CuMnSb [I-4m2]
functional: SCAN
mean density of states in a window of roughly ±0.4 eV centred on E<sub>F</sub>: 0.207 states/eV per atom
highest spin moment of any atom: 4.153 μB
observed: CuMnSb (F-43m): ordered moment = 3.8 μB (single crystal, for Mn, single-crystal neutron diffraction at low temperature)

elemental bismuth [No. 129]
functional: WC+SOC
mean density of states in a window of roughly ±0.4 eV centred on E<sub>F</sub>: 0.570 states/eV per atom

Ge3Si3N8 [C2]
functional: DFT (LDA)
formation energy per atom: -0.9 eV/atom

BiSbTe<sub>3</sub>, free-standing 2D crystal, +2% in-plane biaxial strain
functional: DFT-PBEsol
remark: without LO-TO splitting
top zone-centre optical mode: 162 cm⁻¹

VZrSe<sub>4</sub> [No. 7], (001) plane strained biaxially by -1.2%
functional: DFT-HSE06
computed energy band gap: 0.0 eV

LiLa2FeO6 [R-3], -1.2% biaxial strain in the (0001) plane
functional: DFT-HSE06
highest spin moment of any atom: 2.575 μB

hexagonal K6ZnS4 [P63mc, No. 186], +1.5% [11-20] uniaxial strain, lateral dimensions fixed
functional: DFT-PBEsol
CBM effective mass: 0.34 m_e

SnSSe [No. 10], +2% strain applied along the [001] axis
functional: PBE+D3(BJ)
unit-cell edge length a: 5.872 Å
cell length b: 3.744 Å
c: 6.620 Å
density ρ: 5.243 g/cm^3
⟨d<sub>NN</sub>⟩: 2.645 Å
min. S–1NN distance: 2.608 Å

platinum [No. 225]
functional: DFT (LDA)
elastic stiffness c44: 83.20 GPa
observed: C44 = 77 GPa (extrapolated to 0 K)

TiTaCAl [R3m], +3% uniaxial strain along [11-20]
functional: DFT-PBE
volume per atom: 15 Å3/atom

Al<sub>5</sub>GaN<sub>4</sub>As<sub>2</sub> [No. 156], (0001) plane strained biaxially by +3%
functional: DFT-PBE
unit-cell edge length a: 3.501 Å
c: 16.89 Å
density ρ: 3.803 g/cm^3
⟨d<sub>NN</sub>⟩: 2.016 Å
min. As–1NN distance: 2.337 Å
longest As bond length in the first coordination shell: 2.495 Å

hafnium dioxide [No. 137]
functional: rVV10
volume per atom: 11 Å3/atom
observed: HfO2 (P21/c): volume = 11.53 Å³/atom (diffraction)

Al<sub>2</sub>CS [No. 160], +1% strain applied along the [11-20] axis
functional: DFT-PBE
strain energy: 0.932 meV per atom
uniaxial stress (tension positive): 1.852 GPa

PdZrGe<sub>2</sub>Si<sub>2</sub> [No. 5]
functional: DFT-PBE
mean density of states in a window of roughly ±0.2 eV centred on E<sub>F</sub>: 0.502 states/eV per atom

hexagonal close-packed rhenium, (11-20) plane strained biaxially by +3%
functional: DFT (LDA)
volume per atom: 15 Å3/atom
observed: unstrained Re (P63/mmc): volume = 14.71 Å³/atom (diffraction)

M'-type lutetium orthotantalate
functional: DFT-r2SCAN
CBM effective mass: 2.03 m_e

ferrous selenide [No. 67], at 4 gigapascals
functional: DFT (LDA)
magnetization M: 0.0 μ_B/atom

AlBN<sub>2</sub> [No. 189]
functional: DFT-r2SCAN
computed smallest direct gap: 3.203 eV

SnGe<sub>2</sub>Te<sub>3</sub> [No. 164]
functional: DFT-PBEsol
volume per atom: 27 Å3/atom

CdK<sub>2</sub>F<sub>2</sub>Cl<sub>2</sub> [No. 123]
functional: DFT (LDA)
direction-averaged hole mass m<sub>h</sub> (harmonic mean): 0.861 m_e

AgMo [No. 65], -2.4% strain applied along the [100] axis
functional: DFT-PBEsol
mean density of states in a window of roughly ±0.2 eV centred on E<sub>F</sub>: 0.648 states/eV per atom
mean Fermi velocity ⟨v<sub>F</sub>⟩: 5.891 10⁵ m/s
strain energy: 0.807 meV per atom
uniaxial stress (tension positive): -0.887 GPa

rock-salt magnesium monosulfide, at 10 gigapascals
functional: r2SCAN+D3(BJ)-ATM
mean clamped-ion dielectric constant: 4.978
mean long-wavelength refractive index: 2.231
birefringence (n<sub>e</sub> − n<sub>o</sub>): 0.000
observed: MgS (Fm-3m) at ambient pressure: refractive index = 2.268 (at 589 nm, 298 K); MgS (rock-salt, Fm-3m) at ambient pressure: electronic permittivity = 5.11

SnTa<sub>3</sub> [No. 223], (001) plane strained biaxially by +1.2%
functional: DFT-PBE
mean density of states in a window of roughly ±0.2 eV centred on E<sub>F</sub>: 1.130 states/eV per atom
strain energy: 5.345 meV per atom
mean in-plane stress σ<sub>∥</sub> (positive = tensile): 3.873 GPa

SnO [Pmn21], +1.8% shear strain between [001] and [100]
functional: PBE+D3(BJ)
⟨d<sub>NN</sub>⟩: 2.154 Å
min. Sn–1NN distance: 2.154 Å
longest Sn bond length in the first coordination shell: 2.171 Å